## Mn2CrSbO6 [P21/c]
PBEsol+DMFT at 600 K, paramagnetic results
largest instantaneous local moment along one axis by DMFT: 4.87 μB
paramagnet's largest lasting local moment along one axis by DMFT: 4.86 μB
gap of the paramagnet by DMFT: 2.59 eV

## MgFeGe2O6 [C2/c, #15]
r2SCAN+U results
magnetic moment: 0.00 μB per atom

## Sc3Co2 [C2/m]
r2SCAN results
formation energy: -0.13 eV per atom

## Nb2VC2 [C2/m, #12]
r2SCAN results
volume: 12.2 Å³ per atom

## Cr7Re6 [R-3m, #166]
PBEsol results
computed band gap: 0.00 eV

## SrP [P-62m, #189]
LAK results
formation energy: -1.21 eV per atom

## calcium ferrite-type CaAl2O4 [Pnma]
r2SCAN results
density: 3.99 g/cm³
energy above competing phases: 32 meV/atom
cohesive energy: 6.24 eV/atom
experimental value: CaAl2O4 (orthorhombic): density 2.98 g/cm³ (single crystal)

## Ni3PtSi4 [P2_1/m, #11]
r2SCAN results
volume: 12.7 Å³ per atom

## Ga2VO4 [P4_122, #91]
r2SCAN+U results
largest atomic moment: 2.16 μB
magnetisation: 0.00 T
lead of parallel spins over the best other order: -176 meV per magnetic atom

## stibnite-type bismuth(III) sulfide
HSE06 results
computed band gap: 1.98 eV
experimental value: band gap 1.3 eV (orthorhombic)

## aluminum tetraoxycarbide [Cmc2_1, #36]
r2SCAN results
volume: 12.4 Å³ per atom
experimental value: volume 12.46 Å³/atom (diffraction)

## MgPd4Au4 (301) [I4/mmm, #139]
r2SCAN results
work function: 4.96 eV